Simulation summary

When TiS (P63/mmc) is measured, the volume is 15.18 Å³/atom (diffraction). Calculations on TiS (space group P63/mmc, hexagonal) with SevenNet-0 (machine-learned potential) yield a volume of 14.9 A^3/atom.
Calculations on PbCdSe2 (space group P3m1, trigonal) (under 8 GPa) with DFT (r2SCAN) yield a volume of 28.5 A^3/atom.
When MnCoSi (Pnma) is measured, the volume is 12.27 Å³/atom (diffraction). Calculations on MnCoSi (space group P-62m, hexagonal) with DFT-PBEsol yield a volume of 11.5 A^3/atom.
Calculations on Al3N2As (space group R32, rhombohedral) with r2SCAN+rVV10 yield a volume of 20.0 A^3/atom.